Formula  Symmetry  Case  Functional  Remark  Result  experiment
RbO3I  R3m  -  DFT-LDA  -  ε_∞ (isotropic average) 3.462; long-wavelength refractive index n_∞ averaged over polarisation directions 1.861; extraordinary minus ordinary refractive index -0.133  -
SnSiGe2  P3m1  -  DFT (PBE)  -  cell length a 4.172 Å; unit-cell parameter c 13.72 Å; theoretical density 4.690 g/cm3; ⟨d_NN⟩ 2.503 Å; shortest Ge–X distance (X in the first shell) 2.437 Å; largest Ge–ligand distance in the first coordination shell 2.683 Å  -
GaSe  -  sheet, on the lattice of GaTe  GLLB-SC  -  conduction-band effective mass 0.23 m_e  -
V2CoSr3O9  P-3m1  -  PBE+U  -  largest on-site spin moment 2.690 μB  -
GaTe  R3m  -  HSE06@PBE  -  calculated lowest direct band-gap energy E_dir 0.888 eV  GaTe (P63/mmc): smallest direct gap 1.45 eV (film, optical transmission)
BiFe2LaO6  R32  -  CHGNet 0.3.0 (machine-learned potential)  without LO-TO splitting  highest phonon wavenumber at q = 0 (without LO–TO splitting) 558 cm^-1  -
neighborite (sodium magnesium fluoride)  -  -  DFT (PBEsol)  -  cell length a 5.495 Å; unit-cell parameter b 7.654 Å; unit-cell parameter c 5.348 Å; theoretical density 3.080 g/cm3; ⟨d_NN⟩ 2.044 Å; min. NN distance for Mg 1.983 Å  a = 5.481, b = 7.633, c = 5.329 Å (4 K, diffraction, on the paper's own axes), density 3.03 g/cm³ (neighborite)
Cu3VTi2  P3m1  -  DFT-LDA  -  mean atomic volume 12.7 Å³/atom  -